Calculated properties

At the evGW0 level, Mg5CdS6 (space group C2/m, #12) shows a theoretical band gap E_g of 3.88 eV.
At the HSE06 level, Zr15ReO32 (space group P1, #1) shows a theoretical band gap E_g of 3.16 eV.
At the HSE06 level, Sr2MnSn2O8 (space group C2/m, #12) shows a theoretical band gap E_g of 4.27 eV.
At the DD-r²SCANH with spin-orbit coupling level, AgBiW2O8 (space group C2/m) shows a theoretical band gap E_g of 3.89 eV.
According to HSE06, Cu2GaAlSe2S2 (space group C2, #5) has a theoretical band gap E_g of 2.18 eV.
At the HSE06 level, Ga2Te5 (space group I4/m) shows a theoretical band gap E_g of 1.64 eV. In experiments on Ga2Te5 (I4/m), the smallest direct gap is 1.36 eV (film, optical absorption corrected for scattering).
At the HSE06 level, PbY4N3 (space group P63/mmc) shows a theoretical band gap E_g of 0.00 eV.
At the r²SCANh level, CrN2 (space group P63/mmc, #194) shows a theoretical band gap E_g of 1.02 eV.
According to HSE06, SbSe2 (space group C2/m) has a theoretical band gap E_g of 1.22 eV.
According to HSE06, β-GaTe has a theoretical band gap E_g of 0.89 eV. Experimentally, GaTe (P63/mmc) has a smallest direct gap of 1.45 eV (film, optical transmission).
According to r2SCAN, YIrO4 (space group P21/c) has a theoretical band gap E_g of 0.18 eV.
According to HSE06, Sr11(CN2)2N6 (space group P42/mnm, #136) has a theoretical band gap E_g of 1.40 eV.
At the G0W0 with spin-orbit coupling level, Au2InAlO4 (space group P-3m1) shows a theoretical band gap E_g of 1.19 eV.
At the HSE06 level, CuC6O4N6H4 (space group C2/m) shows a theoretical band gap E_g of 3.68 eV.
At the HSE06 level, ZnBeS2 (space group I-42d, #122) shows a theoretical band gap E_g of 4.15 eV.
At the HSE06 level, Cu2CdGeSe3S (space group Cm) shows a theoretical band gap E_g of 1.05 eV.
At the r2SCAN level, Ta (space group Pm-3m, #221) (no spin) shows a theoretical band gap E_g of 0.00 eV. Measurements on Ta (Im-3m) find a band gap of 0 eV (a metal, no gap).
According to HSE06, BaYCuSe3 (space group Cmcm, #63) has a theoretical band gap E_g of 1.78 eV.
At the PBE0 level, K30NaCuF32 (space group Pm-3m, #221) (no spin) shows a theoretical band gap E_g of 4.94 eV.
According to r2SCAN, Ba3Ga2N4 (space group Pnna, #52) has a theoretical band gap E_g of 2.03 eV.
According to r2SCAN, MgSi24O48 (space group P1, #1) (no spin) has a theoretical band gap E_g of 3.19 eV.
At the HSE06 level, Ti15ReS32 (space group Cm, #8) shows a theoretical band gap E_g of 0.50 eV.
According to DD-r²SCANH with spin-orbit coupling, ordered Cd0.5Zn0.5Te (space group I-42d, #122) has a theoretical band gap E_g of 1.84 eV.
At the HSE06 level, Sc5AsTe5 (space group C2/m) shows a theoretical band gap E_g of 0.00 eV.